First-principles data

Ge2SnSe2Te (Imm2) by PBEsol -> volume per atom 24.8 A^3/atom
HfSe2 (P6_3/mmc) by LDA -> Voigt–Reuss–Hill shear modulus 17.73 GPa, E_VRH 47.19 GPa, Voigt-Reuss-Hill Poisson ratio ν_VRH 0.330
rock-salt NaCl by PBE -> bulk modulus K 24 GPa [expt.: bulk modulus = 24 GPa (300 K)]
RhCo3 (Pm-3m) by PBE -> volume per atom 12.0 A^3/atom
GeSi3 (R3m) by PBEsol -> volume per atom 20.6 A^3/atom
CsCl-type CsI (Pm-3m), at 4 GPa by PBEsol -> electron band mass 0.45 mₑ [expt.: CsI (CsCl type, Pm-3m) at ambient pressure: electron mass = 0.42 m_e (band mass, not polaron mass)]
SiSn (P3m1) by PBEsol -> elastic stiffness c33 120.7 GPa, elastic stiffness c44 27.70 GPa, Voigt-Reuss-Hill Poisson ratio ν_VRH 0.297, Vickers hardness (empirical model) 4.062 GPa, aggregate compressional wave velocity VP 4.521 km/s, transverse wave speed cT in a polycrystalline solid 2.428 km/s
2H-WSe2, (0001) in-plane biaxial strain of +1% by LDA -> electron band mass 0.46 mₑ
SnCs2I6 (Fm-3m) by PET-OMat-S (machine-learned potential) -> volume per atom 48.7 A^3/atom [expt.: volume = 43.67 Å³/atom (293 K, diffraction)]
CoBiO2S (P4mm) by PBE (remark: doubtful) -> lattice constant a 3.788 angstrom, lattice parameter c 5.264 angstrom, density ρ 7.297 g/cm³, mean nearest-neighbor separation 2.073 angstrom
MgZn2O3 (Cmc21), -3% uniaxial strain along [010] by PBEsol+D3(BJ) -> calculated E_gap 1.48 eV [expt.: MgZn2O3 (alloy, P63mc): band gap = 3.99 eV (film, optical transmission)]
SnZrTe4, two-dimensional structure by PBE -> electronic density of states near the Fermi level (within about 0.2 eV) 0.343 states/eV per atom
Al2Hf3Ba3P2 (P-4m2) by r2SCAN+rVV10 -> calculated E_gap 0.00 eV
bridgmanite (MgSiO3), [100] axis strained uniaxially by -0.75% by LDA -> electron band mass 0.44 mₑ
Pb2Zr2N3Cl3 (Pmm2) by PET-MAD-S 1.6 (machine-learned potential) (remark: doubtful: it relaxed to a cell whose proportions differ from the given one's by over 8%; without LO-TO splitting) -> highest-frequency Γ mode without LO–TO splitting 801 cm^-1
GeSb2S2Te2 (I-4m2) by PBE (remark: doubtful: it includes the strain energy of another functional's geometry) -> formation enthalpy 0.03 eV atom⁻¹
GeSiN2O (Cm), (001) in-plane biaxial strain of -1.5% by r²SCAN (remark: without LO-TO splitting) -> highest-frequency Γ mode without LO–TO splitting 1013 cm^-1
Sn6Cr2Mo (C222) by PBE -> net magnetization 0.57 μB per atom
NbAlO4 (Pnc2) by r²SCAN (remark: without LO-TO splitting) -> highest-frequency Γ mode without LO–TO splitting 883 cm^-1
Nb3AlC2 (P63/mmc) by PBEsol -> formation enthalpy -0.64 eV atom⁻¹
W2GeSi3 (Pm) by r²SCAN -> lattice constant a 4.563 angstrom, lattice parameter b 4.586 angstrom, lattice parameter c 7.933 angstrom, density ρ 10.49 g/cm³, mean nearest-neighbor separation 2.592 angstrom, β angle of the conventional unit cell 90.29 deg
CdGe2I6 (P-3m1) by rev-vdW-DF2 -> lattice constant a 4.244 angstrom, lattice parameter c 20.72 angstrom, density ρ 5.236 g/cm³, mean nearest-neighbor separation 3.016 angstrom, minimum distance from Cd to its nearest neighbors 3.008 angstrom, largest Cd–ligand distance in the first coordination shell 3.008 angstrom
21R-SiC (R3m), under biaxial strain of +1.5% in the (11-20) plane, other dimensions fixed by PBE+D3 -> calculated minimum direct band gap 2.886 eV [expt.: unstrained SiC (cubic, F-43m): smallest direct gap = 6.0 eV (300 K)]
SnSiO4 (Cmmm) by RPBE -> volume per atom 10.6 A^3/atom
SiGe5N8 (Pm) by rVV10 (remark: doubtful: it includes the strain energy of another functional's geometry) -> formation enthalpy -0.21 eV atom⁻¹
Hf2GeSiO8 (I-4) by MACE-MPA-0 (machine-learned potential) -> volume per atom 10.3 A^3/atom
NbTaLi2O6 (R3), [0001] axis strained uniaxially by +1% by PET-OMAD-S (machine-learned potential) -> volume per atom 10.5 A^3/atom
Mo2NbN3 (P-6m2), (10-10) in-plane biaxial strain of -0.5% by r²SCAN -> electronic density of states near the Fermi level (within about 0.4 eV) 0.418 states/eV per atom, E_strained − E_unstrained 1.112 meV atom⁻¹, mean in-plane stress (negative in compression) -3.399 GPa
NbAsO5 (P4/nmm) by MACE-MPA-0 (machine-learned potential) -> bulk modulus K 84 GPa
Ir3CoHf4Sb4 (P-43m) by LAK -> volume per atom 20.7 A^3/atom
rutile GeO2, under biaxial strain of -3% in the (001) plane, other dimensions fixed by rigid-ion Morse (force field) -> E_strained − E_unstrained 36.87 meV atom⁻¹, mean in-plane stress (negative in compression) -22.76 GPa
Ag2SeTe (R-3m) by r²SCAN -> electronic density of states near the Fermi level (within about 0.2 eV) 0.450 states/eV per atom, average electron speed at the Fermi level 8.121 10⁵ m/s